DFT results

According to Boltzmann equation in r²SCAN, trigonal SnSi$_{3}$O$_{8}$ in P3$_{2}$21, No. 154 has a Wigner coherence term as a fraction of the total lattice thermal conductivity at room temperature (r2SCAN, Boltzmann transport) of 26.00 %, an average frequency-normalised phonon broadening at room temperature at the r2SCAN level of 2.7 % and a κ$_{l}$,avg at room temperature (r²SCAN) of 1.89 W/(m·K). At the Boltzmann equation in r²SCAN level, monoclinic ZnZrNb$_{2}$O$_{8}$ in P2, No. 3 shows a Wigner coherence term as a fraction of the total lattice thermal conductivity at room temperature (r2SCAN, Boltzmann transport) of 16.60 %, a max/min LTC anisotropy at room temperature (DFT-r2SCAN + BTE) of 2.12, a smallest principal value of the lattice thermal conductivity tensor at room temperature calculated with the r²SCAN functional of 2.06 W/(m·K), a mean relative phonon linewidth at room temperature (BTE, r2SCAN) of 3.15 % and a κ$_{l}$,avg (300 K, phonon BTE, r2SCAN) of 3.27 W/(m·K). At the Boltzmann equation in r²SCAN level, zircon-type LuVO4 in I41/amd shows a Wigner coherence term as a fraction of the total lattice thermal conductivity at room temperature (r2SCAN, Boltzmann transport) of 4.99 %, a max/min LTC anisotropy at room temperature (DFT-r2SCAN + BTE) of 1.21, a minimum principal component of κ$_{ph}$(300 K) from the BTE at the r²SCAN level of 6.44 W/(m·K), a mean relative phonon linewidth at room temperature (BTE, r2SCAN) of 2.30 % and a κ$_{l}$,avg at room temperature (r²SCAN) of 6.88 W/(m·K). When it is measured, the thermal conductivity is 9.77 W/(m K) (zircon type, along c). At the Boltzmann equation in r²SCAN level, calcium metasilicate-walstromite shows a Wigner coherence term as a fraction of the total lattice thermal conductivity at room temperature (r2SCAN, Boltzmann transport) of 16.61 %, a max/min LTC anisotropy at room temperature (DFT-r2SCAN + BTE) of 1.58, a minimum principal component of κ$_{ph}$(300 K) from the BTE at the r²SCAN level of 2.33 W/(m·K), a mean relative phonon linewidth at room temperature (BTE, r2SCAN) of 2.04 % and a κ$_{l}$,avg at room temperature (r²SCAN) of 2.96 W/(m·K). Experimentally, CaSiO3 (P-1) has a thermal conductivity of 4.03 W/(m K) (wollastonite, polycrystal, 298 K). At the Boltzmann equation in r²SCAN level, rhombohedral CdAlSbTe in R3m, No. 160 shows a Wigner coherence term as a fraction of the total lattice thermal conductivity at room temperature (r2SCAN, Boltzmann transport) of 1.00 %, a max/min LTC anisotropy at room temperature (DFT-r2SCAN + BTE) of 1.39, a minimum principal component of κ$_{ph}$(300 K) from the BTE at the r²SCAN level of 7.01 W/(m·K), a mean relative phonon linewidth at room temperature (BTE, r2SCAN) of 0.90 % and a κ$_{l}$,avg at room temperature (r²SCAN) of 8.8 W/(m·K). According to Boltzmann equation in r²SCAN, orthorhombic Mg$_{2}$SnGeN$_{4}$ in Pmn2$_{1}$, No. 31 has a Wigner coherence term as a fraction of the total lattice thermal conductivity at room temperature (r2SCAN, Boltzmann transport) of 0.33 %, a max/min LTC anisotropy at room temperature (DFT-r2SCAN + BTE) of 1.40, a smallest principal value of the lattice thermal conductivity tensor at room temperature calculated with the r²SCAN functional of 42.1 W/(m·K), a mean relative phonon linewidth at room temperature (BTE, r2SCAN) of 0.39 % and a κ$_{l}$,avg (300 K, phonon BTE, r2SCAN) of 52.04 W/(m·K). According to Boltzmann equation in r²SCAN, tetragonal SrAlGeF in P4/nmm, No. 129 has a Wigner coherence term as a fraction of the total lattice thermal conductivity at room temperature (r2SCAN, Boltzmann transport) of 2.17 % and a mean relative phonon linewidth at room temperature (BTE, r2SCAN) of 1.42 %. At the Boltzmann equation in r²SCAN level, CoP2 in P21/c shows a Wigner coherence term as a fraction of the total lattice thermal conductivity at room temperature (r2SCAN, Boltzmann transport) of 0.21 %, a max/min LTC anisotropy at room temperature (DFT-r2SCAN + BTE) of 1.43, a minimum principal component of κ$_{ph}$(300 K) from the BTE at the r²SCAN level of 45.38 W/(m·K), an average frequency-normalised phonon broadening at room temperature at the r2SCAN level of 0.2 % and a κ$_{l}$,avg at room temperature (r²SCAN) of 57.25 W/(m·K). According to Boltzmann equation in r²SCAN+rVV10, NaGaTe2 in I4/mcm, no. 140 has a Wigner coherence term as a fraction of the total lattice thermal conductivity at room temperature (r2SCAN, Boltzmann transport) of 10.32 %, a max/min LTC anisotropy at room temperature (DFT-r2SCAN + BTE) of 3.72, a minimum principal component of κ$_{ph}$(300 K) from the BTE at the r²SCAN level of 0.56 W/(m·K), a mean relative phonon linewidth at room temperature (BTE, r2SCAN) of 5.47 % and a κ$_{l}$,avg (300 K, phonon BTE, r2SCAN) of 1.07 W/(m·K). At the Boltzmann equation in r²SCAN level, orthorhombic Al$_{4}$SiC$_{4}$ in Pnma, No. 62 shows a Wigner coherence term as a fraction of the total lattice thermal conductivity at room temperature (r2SCAN, Boltzmann transport) of 4.20 %, a max/min LTC anisotropy at room temperature (DFT-r2SCAN + BTE) of 1.26, a minimum principal component of κ$_{ph}$(300 K) from the BTE at the r²SCAN level of 16.13 W/(m·K), a mean relative phonon linewidth at room temperature (BTE, r2SCAN) of 1.74 %, a κ$_{l}$,avg (300 K, phonon BTE, r2SCAN) of 18.27 W/(m·K) and a mean phonon thermal conductivity κ$_{ph}$ at room temperature and 20 nm grain size calculated with the r2SCAN functional of 6.32 W/(m·K). According to Boltzmann equation in r²SCAN, tetragonal Ag$_{2}$MgGeS$_{4}$ in I$\bar{4}$, No. 82 has a Wigner coherence term as a fraction of the total lattice thermal conductivity at room temperature (r2SCAN, Boltzmann transport) of 21.96 %, a max/min LTC anisotropy at room temperature (DFT-r2SCAN + BTE) of 1.16, a minimum principal component of κ$_{ph}$(300 K) from the BTE at the r²SCAN level of 0.61 W/(m·K), a mean relative phonon linewidth at room temperature (BTE, r2SCAN) of 5.13 % and a κ$_{l}$,avg (300 K, phonon BTE, r2SCAN) of 0.68 W/(m·K). According to Boltzmann equation in r²SCAN, tetragonal Hg$_{2}$SnGeP$_{4}$ in I$\bar{4}$, No. 82 has a Wigner coherence term as a fraction of the total lattice thermal conductivity at room temperature (r2SCAN, Boltzmann transport) of 2.64 %, a max/min LTC anisotropy at room temperature (DFT-r2SCAN + BTE) of 1.01, a minimum principal component of κ$_{ph}$(300 K) from the BTE at the r²SCAN level of 1.97 W/(m·K), a mean relative phonon linewidth at room temperature (BTE, r2SCAN) of 1.26 % and a κ$_{l}$,avg at room temperature (r²SCAN) of 1.99 W/(m·K). At the Boltzmann equation in r²SCAN level, scheelite-type neodymium(III) arsenate shows a Wigner coherence term as a fraction of the total lattice thermal conductivity at room temperature (r2SCAN, Boltzmann transport) of 2.69 %, a max/min LTC anisotropy at room temperature (DFT-r2SCAN + BTE) of 1.38, a minimum principal component of κ$_{ph}$(300 K) from the BTE at the r²SCAN level of 6.83 W/(m·K), a mean relative phonon linewidth at room temperature (BTE, r2SCAN) of 1.16 %, a κ$_{l}$,avg (300 K, phonon BTE, r2SCAN) of 8.56 W/(m·K) and a mean phonon thermal conductivity κ$_{ph}$ at room temperature and 20 nm grain size calculated with the r2SCAN functional of 3.42 W/(m·K). According to Boltzmann equation in r²SCAN, chalcopyrite copper aluminum sulfide has a Wigner coherence term as a fraction of the total lattice thermal conductivity at room temperature (r2SCAN, Boltzmann transport) of 1.81 %, a max/min LTC anisotropy at room temperature (DFT-r2SCAN + BTE) of 1.03, a minimum principal component of κ$_{ph}$(300 K) from the BTE at the r²SCAN level of 6.90 W/(m·K), a mean relative phonon linewidth at room temperature (BTE, r2SCAN) of 2.39 % and a κ$_{l}$,avg (300 K, phonon BTE, r2SCAN) of 7.05 W/(m·K). At the Boltzmann equation in r²SCAN level, HoAl3(BO3)4 in R32 shows a Wigner coherence term as a fraction of the total lattice thermal conductivity at room temperature (r2SCAN, Boltzmann transport) of 6.06 %, a max/min LTC anisotropy at room temperature (DFT-r2SCAN + BTE) of 1.05, a minimum principal component of κ$_{ph}$(300 K) from the BTE at the r²SCAN level of 9.72 W/(m·K), a mean relative phonon linewidth at room temperature (BTE, r2SCAN) of 1.04 % and a κ$_{l}$,avg at room temperature (r²SCAN) of 9.87 W/(m·K). At the Boltzmann equation in r²SCAN level, monoclinic Cu$_{2}$HgSnTeS$_{3}$ in Cm, No. 8 shows a Wigner coherence term as a fraction of the total lattice thermal conductivity at room temperature (r2SCAN, Boltzmann transport) of 5.55 % and an average frequency-normalised phonon broadening at room temperature at the r2SCAN level of 3.8 %. According to Boltzmann equation in r²SCAN, rhombohedral GaAlAsP in R3m, No. 160 has a Wigner coherence term as a fraction of the total lattice thermal conductivity at room temperature (r2SCAN, Boltzmann transport) of 0.13 %, a max/min LTC anisotropy at room temperature (DFT-r2SCAN + BTE) of 1.14, a minimum principal component of κ$_{ph}$(300 K) from the BTE at the r²SCAN level of 45.21 W/(m·K), a mean relative phonon linewidth at room temperature (BTE, r2SCAN) of 0.47 % and a κ$_{l}$,avg (300 K, phonon BTE, r2SCAN) of 49.45 W/(m·K). According to Boltzmann equation in r²SCAN+rVV10, tetragonal Al$_{4}$SnSb$_{2}$Te in I$\bar{4}$2m, No. 121 has a Wigner coherence term as a fraction of the total lattice thermal conductivity at room temperature (r2SCAN, Boltzmann transport) of 0.46 %, a max/min LTC anisotropy at room temperature (DFT-r2SCAN + BTE) of 1.15, a minimum principal component of κ$_{ph}$(300 K) from the BTE at the r²SCAN level of 24.46 W/(m·K), a mean relative phonon linewidth at room temperature (BTE, r2SCAN) of 0.44 % and a κ$_{l}$,avg (300 K, phonon BTE, r2SCAN) of 26.94 W/(m·K). According to Boltzmann equation in r²SCAN+rVV10, tetragonal LiCuGa$_{2}$Te$_{4}$ in I$\bar{4}$, No. 82 has a Wigner coherence term as a fraction of the total lattice thermal conductivity at room temperature (r2SCAN, Boltzmann transport) of 1.00 %, a max/min LTC anisotropy at room temperature (DFT-r2SCAN + BTE) of 1.03, a minimum principal component of κ$_{ph}$(300 K) from the BTE at the r²SCAN level of 7.69 W/(m·K), a mean relative phonon linewidth at room temperature (BTE, r2SCAN) of 1.40 % and an average κ$_{lat}$ (r2SCAN+vdW, 300 K) of 7.76 W/(m·K). At the Boltzmann equation in r²SCAN+rVV10 level, monoclinic Cu$_{2}$HgSiTe$_{2}$Se$_{2}$ in C2, No. 5 shows a Wigner coherence term as a fraction of the total lattice thermal conductivity at room temperature (r2SCAN, Boltzmann transport) of 5.69 %, a max/min LTC anisotropy at room temperature (DFT-r2SCAN + BTE) of 1.47, a minimum principal component of κ$_{ph}$(300 K) from the BTE at the r²SCAN level of 1.18 W/(m·K), a mean relative phonon linewidth at room temperature (BTE, r2SCAN) of 3.22 % and an average κ$_{lat}$ (r2SCAN+vdW, 300 K) of 1.53 W/(m·K). According to Boltzmann equation in r²SCAN, orthorhombic Cu$_{2}$SiSe$_{2}$S in Cmc2$_{1}$, No. 36 has a Wigner coherence term as a fraction of the total lattice thermal conductivity at room temperature (r2SCAN, Boltzmann transport) of 2.56 %, a max/min LTC anisotropy at room temperature (DFT-r2SCAN + BTE) of 1.18, a minimum principal component of κ$_{ph}$(300 K) from the BTE at the r²SCAN level of 3.99 W/(m·K), a mean relative phonon linewidth at room temperature (BTE, r2SCAN) of 3.26 % and a κ$_{l}$,avg at room temperature (r²SCAN) of 4.23 W/(m·K). At the Boltzmann equation in r²SCAN+rVV10 level, orthorhombic SnS (tin(II) sulfide) in Pnma, No. 62 shows a Wigner coherence term as a fraction of the total lattice thermal conductivity at room temperature (r2SCAN, Boltzmann transport) of 5.00 %, a max/min LTC anisotropy at room temperature (DFT-r2SCAN + BTE) of 2.92, a minimum principal component of κ$_{ph}$(300 K) from the BTE at the r²SCAN level of 1.43 W/(m·K), a mean relative phonon linewidth at room temperature (BTE, r2SCAN) of 2.20 % and a κ$_{l}$,avg (300 K, phonon BTE, r2SCAN) of 2.47 W/(m·K). Experimentally, it has a thermal conductivity of 1.23 W/(m K) (polycrystal, 295 K, less the electrons' part, laser flash). At the Boltzmann equation in r²SCAN level, tetragonal Sr$_{2}$GaTaO$_{6}$ (strontium gallium tantalate) in I4/m, No. 87 shows a Wigner coherence term as a fraction of the total lattice thermal conductivity at room temperature (r2SCAN, Boltzmann transport) of 12.40 %, a max/min LTC anisotropy at room temperature (DFT-r2SCAN + BTE) of 1.21, a minimum principal component of κ$_{ph}$(300 K) from the BTE at the r²SCAN level of 4.16 W/(m·K), a mean relative phonon linewidth at room temperature (BTE, r2SCAN) of 3.10 % and a κ$_{l}$,avg at room temperature (r²SCAN) of 4.4 W/(m·K). According to Boltzmann equation in r²SCAN, monoclinic Cu$_{2}$Ga$_{2}$TeS$_{3}$ in C2, No. 5 has a Wigner coherence term as a fraction of the total lattice thermal conductivity at room temperature (r2SCAN, Boltzmann transport) of 1.47 %, a max/min LTC anisotropy at room temperature (DFT-r2SCAN + BTE) of 1.24, a minimum principal component of κ$_{ph}$(300 K) from the BTE at the r²SCAN level of 6.93 W/(m·K), a mean relative phonon linewidth at room temperature (BTE, r2SCAN) of 2.68 % and a κ$_{l}$,avg at room temperature (r²SCAN) of 7.91 W/(m·K). According to Boltzmann equation in r²SCAN, Ba6ZrO8 in Fm-3m has a Wigner coherence term as a fraction of the total lattice thermal conductivity at room temperature (r2SCAN, Boltzmann transport) of 21.32 %, a max/min LTC anisotropy at room temperature (DFT-r2SCAN + BTE) of 1.00, a minimum principal component of κ$_{ph}$(300 K) from the BTE at the r²SCAN level of 1.81 W/(m·K), a mean relative phonon linewidth at room temperature (BTE, r2SCAN) of 6.31 %, a κ$_{l}$,avg (300 K, phonon BTE, r2SCAN) of 1.81 W/(m·K) and a mean phonon thermal conductivity κ$_{ph}$ at room temperature and 20 nm grain size calculated with the r2SCAN functional of 1.21 W/(m·K). At the Boltzmann equation in r²SCAN level, orthorhombic Cd$_{3}$MnTe$_{4}$ in Pmm2, No. 25 shows a Wigner coherence term as a fraction of the total lattice thermal conductivity at room temperature (r2SCAN, Boltzmann transport) of 1.47 % and a mean relative phonon linewidth at room temperature (BTE, r2SCAN) of 2.02 %. At the Boltzmann equation in r²SCAN level, monoclinic Ag$_{2}$Al$_{2}$TeS$_{3}$ in C2, No. 5 shows a Wigner coherence term as a fraction of the total lattice thermal conductivity at room temperature (r2SCAN, Boltzmann transport) of 17.53 %, a max/min LTC anisotropy at room temperature (DFT-r2SCAN + BTE) of 1.14, a minimum principal component of κ$_{ph}$(300 K) from the BTE at the r²SCAN level of 0.74 W/(m·K), a mean relative phonon linewidth at room temperature (BTE, r2SCAN) of 4.66 %, a κ$_{l}$,avg (300 K, phonon BTE, r2SCAN) of 0.78 W/(m·K) and a mean phonon thermal conductivity κ$_{ph}$ at room temperature and 20 nm grain size calculated with the r2SCAN functional of 0.52 W/(m·K). According to Boltzmann equation in r²SCAN, CsGaS$_{2}$-mC16 has a Wigner coherence term as a fraction of the total lattice thermal conductivity at room temperature (r2SCAN, Boltzmann transport) of 6.00 %, a max/min LTC anisotropy at room temperature (DFT-r2SCAN + BTE) of 7.68, a minimum principal component of κ$_{ph}$(300 K) from the BTE at the r²SCAN level of 0.46 W/(m·K), a mean relative phonon linewidth at room temperature (BTE, r2SCAN) of 4.70 % and a κ$_{l}$,avg at room temperature (r²SCAN) of 1.5 W/(m·K). At the Boltzmann equation in r²SCAN+D4 level, orthorhombic SiSe (silicon monoselenide) in Cmc2$_{1}$, No. 36 shows a Wigner coherence term as a fraction of the total lattice thermal conductivity at room temperature (r2SCAN, Boltzmann transport) of 0.70 % and a mean relative phonon linewidth at room temperature (BTE, r2SCAN) of 1.53 %. At the Boltzmann equation in r²SCAN+rVV10 level, CdZnTeSe in R3m shows a Wigner coherence term as a fraction of the total lattice thermal conductivity at room temperature (r2SCAN, Boltzmann transport) of 1.07 %, a max/min LTC anisotropy at room temperature (DFT-r2SCAN + BTE) of 1.12, a minimum principal component of κ$_{ph}$(300 K) from the BTE at the r²SCAN level of 6.23 W/(m·K), a mean relative phonon linewidth at room temperature (BTE, r2SCAN) of 1.88 % and a κ$_{l}$,avg (300 K, phonon BTE, r2SCAN) of 6.72 W/(m·K). At the Boltzmann equation in r²SCAN level, tetragonal LiBeAs in P4/nmm, No. 129 shows a Wigner coherence term as a fraction of the total lattice thermal conductivity at room temperature (r2SCAN, Boltzmann transport) of 2.12 %, a κ$_{lat}$ anisotropy (most conductive over least conductive direction) at room temperature in r2SCAN with a dispersion correction of 2.17, a lattice thermal conductivity along the least conductive direction at room temperature (dispersion-corrected r2SCAN) of 4.60 W/(m·K), a mean relative phonon linewidth at room temperature (dispersion-corrected r2SCAN) of 2.87 % and an average lattice thermal conductivity at room temperature (r2SCAN, dispersion-corrected for layered and chain structures) of 8.18 W/(m·K). According to Boltzmann equation in r²SCAN+rVV10, trigonal Ge$_{2}$Te$_{3}$ in P$\bar{3}$1m, No. 162 has a Wigner coherence term as a fraction of the total lattice thermal conductivity at room temperature (r2SCAN, Boltzmann transport) of 6.13 % and a mean relative phonon linewidth at room temperature (dispersion-corrected r2SCAN) of 2.6 %.